* zirconium dialuminide (space group P6/mmm), under uniaxial strain of -3% in the [1-100] direction: HSEsol volume per atom 17.4 Å^3/atom
* TiMo2Ru (space group F-43m), at 9 GPa: PET-OMat-S (machine-learned potential) volume per atom 14.6 Å^3/atom
* Ta<sub>2</sub>Mo (space group Fmmm): PBEsol volume per atom 16.8 Å^3/atom
* Ti2TaNbCu8 (space group C2/m): HSE06 volume per atom 13.4 Å^3/atom
* SrPt<sub>2</sub>ZnIn (space group I-4m2): r2SCAN volume per atom 21.4 Å^3/atom
* Ge<sub>2</sub>SiC (space group P-4m2), under 3 GPa: MACE-MPA-0 (machine-learned potential) (remark: doubtful: it relaxed to a cell whose proportions differ from the given one's by over 8%) volume per atom 15.7 Å^3/atom
* fcc iridium (space group Fm-3m), ε<sub>biax</sub> = +0.8% in the (111) plane: r2SCAN volume per atom 14.4 Å^3/atom; vs expt.: unstrained Ir (Fm-3m): volume 14.15 Å³/atom (diffraction)
* TiMoSSe<sub>3</sub> (space group P3m1), ε<sub>biax</sub> = +0.8% in the (0001) plane: LDA volume per atom 19.6 Å^3/atom
* GaAl<sub>3</sub>AsSb<sub>3</sub> (space group P3m1): HSE06 volume per atom 27.7 Å^3/atom
* SrCa<sub>2</sub>Mg<sub>6</sub>Sb<sub>6</sub> (space group P-31m): BLYP volume per atom 30.7 Å^3/atom
* NaLiAu<sub>2</sub>F<sub>8</sub> (space group C2/m), ε<sub>biax</sub> = +1.2% in the (001) plane: SevenNet-0 (machine-learned potential) volume per atom 15.3 Å^3/atom
* CsMgAgS<sub>2</sub> (space group Cmme), ε<sub>biax</sub> = +1.5% in the (010) plane: r²SCAN+D3(BJ)-ATM+SOC volume per atom 27.5 Å^3/atom
* BaPdSi<sub>3</sub> (space group I4mm): WC volume per atom 19.5 Å^3/atom
* W6IrAl (space group Pm-3): LDA volume per atom 15.1 Å^3/atom
* MgPb<sub>2</sub>Se<sub>3</sub> (space group P-3m1), ε<sub>biax</sub> = -2.4% in the (0001) plane: LDA volume per atom 24.2 Å^3/atom
* Au5Sn (space group R32): HISS volume per atom 18.3 Å^3/atom; vs expt.: volume 17.88 Å³/atom (diffraction)